{"compound": "zinc-blende GaP", "space_group": "F-43m", "system": "(110) surface, 7.8 Å film", "method": "GGA-PBEsol", "ionization potential (IP) [eV]": 5.39, "lab value": "ionisation energy = 5.95 eV ((110) face)"}
{"compound": "GeSb₂Te₄", "space_group": "R3m", "system": "atomically thin sheet, 2L", "method": "HSE", "remark": "doubtful", "ionization potential (IP) [eV]": 5.33}
{"compound": "MoSSe", "space_group": "Cm", "system": "atomically thin sheet, 3L", "method": "rev-vdW-DF2", "remark": "doubtful", "ionization potential (IP) [eV]": 5.43}
{"compound": "Cs₃HF₂", "space_group": "Immm", "system": "(001) surface, 19.2-Å-thick slab", "method": "LDA", "ionization potential (IP) [eV]": 2.67}
{"compound": "ordered Sn₀.₅Si₀.₅O₂", "space_group": "Cmmm", "system": "(010) surface, 9.7-Å-thick slab", "method": "GGA-PBEsol", "ionization potential (IP) [eV]": 7.02}
{"compound": "BiTaTe4", "space_group": "Pmn21", "system": "(100) surface, 7.7 Å film", "method": "GGA-PBEsol", "ionization potential (IP) [eV]": 4.83}
{"compound": "Zn3SiGe2Cl18", "system": "sheet", "method": "GGA-PBE", "ionization potential (IP) [eV]": 7.65}
{"compound": "Sn₃SSe₅", "space_group": "R3", "system": "atomically thin sheet, 2L", "method": "PBE+D3(BJ)", "remark": "doubtful", "ionization potential (IP) [eV]": 5.96}
{"compound": "ordered In₀.₂Al₀.₈P", "space_group": "R3m", "system": "(112̄0) surface, 3.9-Å-thick slab", "method": "GGA-PBEsol", "ionization potential (IP) [eV]": 5.91}
{"compound": "cubic Ca₂Si", "system": "(111) surface, 8.3-Å-thick slab", "method": "r²SCAN", "ionization potential (IP) [eV]": 2.89}
{"compound": "ScBi₂SbTe₆", "system": "substitutional Ga impurity at the Bi site (Ga_Bi) (site 2 of 2) in a sheet, sublattice concentration 1/4", "method": "GGA-PBEsol", "remark": "doubtful", "ionization potential (IP) [eV]": 5.08}
{"compound": "PbO", "space_group": "P4/nmm", "system": "atomically thin sheet, 4L", "method": "rVV10", "ionization potential (IP) [eV]": 4.36}
{"compound": "Hf4S4Te3Se", "system": "sheet", "method": "HSE", "ionization potential (IP) [eV]": 5.29}
{"compound": "InScNP", "space_group": "R3m", "system": "(112̄0) surface, 5.6-Å-thick slab", "method": "GGA-PBE", "ionization potential (IP) [eV]": 4.84}
{"compound": "ordered Sb₂Se₁.₅Te₁.₅", "system": "atomically thin sheet", "method": "r²SCAN", "remark": "doubtful", "ionization potential (IP) [eV]": 5.33}
{"compound": "GeO₂", "system": "film with its surfaces parallel to the (001) planes, with a thickness of about 11 Å", "method": "r²SCAN", "ionization potential (IP) [eV]": 8.49}
{"compound": "Cd5S4Se", "space_group": "R3m", "system": "(11-20) surface, 8.3 Å film", "method": "GGA-PBEsol", "ionization potential (IP) [eV]": 5.93}
{"compound": "ordered Sb₂S₀.₅Se₀.₅Te₂", "space_group": "Pm", "system": "atomically thin sheet, 1 layer thick", "method": "HSE06@PBE", "remark": "doubtful", "ionization potential (IP) [eV]": 5.66}
{"compound": "ordered Cd₀.₅Zn₀.₅Te", "space_group": "I4̄2d", "system": "(110) surface, 4.5-Å-thick slab", "method": "HSE06@PBE", "ionization potential (IP) [eV]": 5.84}
{"compound": "Al₃In₂GaTe₂Se₄", "system": "atomically thin sheet", "method": "GGA-PBEsol", "remark": "doubtful", "ionization potential (IP) [eV]": 5.83}
{"compound": "KBiS₂", "system": "film with its surfaces parallel to the (112̄0) planes, with a thickness of about 10 Å", "method": "LDA", "ionization potential (IP) [eV]": 4.60}
{"compound": "Ge₂BiSb₃Te₈", "space_group": "Cm", "system": "atomically thin sheet, 1 layer thick", "method": "optB88-vdW", "remark": "doubtful", "ionization potential (IP) [eV]": 4.67}
{"compound": "ordered Ga₀.₈Al₀.₂P", "space_group": "Imm2", "system": "(100) surface, 3.9-Å-thick slab", "method": "GGA-PBE", "ionization potential (IP) [eV]": 5.70}
{"compound": "HfTiO4", "space_group": "Pc", "system": "(010) surface, 4.7 Å film", "method": "vdW-DF-cx", "ionization potential (IP) [eV]": 7.88}
{"compound": "ordered GaP₀.₅As₀.₅", "space_group": "P3m1", "system": "(112̄0) surface, 3.9-Å-thick slab", "method": "HSE06@PBE", "ionization potential (IP) [eV]": 6.07}
{"compound": "W₂MoS₃Se₃", "space_group": "Cm", "system": "atomically thin sheet, 1 layer thick", "method": "r²SCAN+rVV10", "remark": "doubtful", "ionization potential (IP) [eV]": 5.77}
{"compound": "AgTlSe", "space_group": "Pnma", "system": "(010) surface, 4.6-Å-thick slab", "method": "PBE0@PBE", "ionization potential (IP) [eV]": 4.89}
{"compound": "Pb₂CGe", "space_group": "R3m", "system": "(112̄0) surface, 4.1-Å-thick slab", "method": "GGA-PBE", "ionization potential (IP) [eV]": 4.40}
{"compound": "YAl₂N₃", "space_group": "Cmc2₁", "system": "(110) surface, 10.0-Å-thick slab", "method": "GGA-PBEsol", "ionization potential (IP) [eV]": 3.80}
{"compound": "SnSi5", "space_group": "I-4m2", "system": "(100) surface, 7.9 Å film, hydrogen-capped", "method": "rSCAN", "ionization potential (IP) [eV]": 4.67}
{"compound": "Tl3As5O9", "space_group": "P31m", "system": "sheet, 1 layer", "method": "SCAN", "remark": "doubtful", "ionization potential (IP) [eV]": 7.73}
{"compound": "CdInAlO₄", "space_group": "R3m", "system": "(112̄0) surface, 8.4-Å-thick slab", "method": "RPBE", "ionization potential (IP) [eV]": 5.66}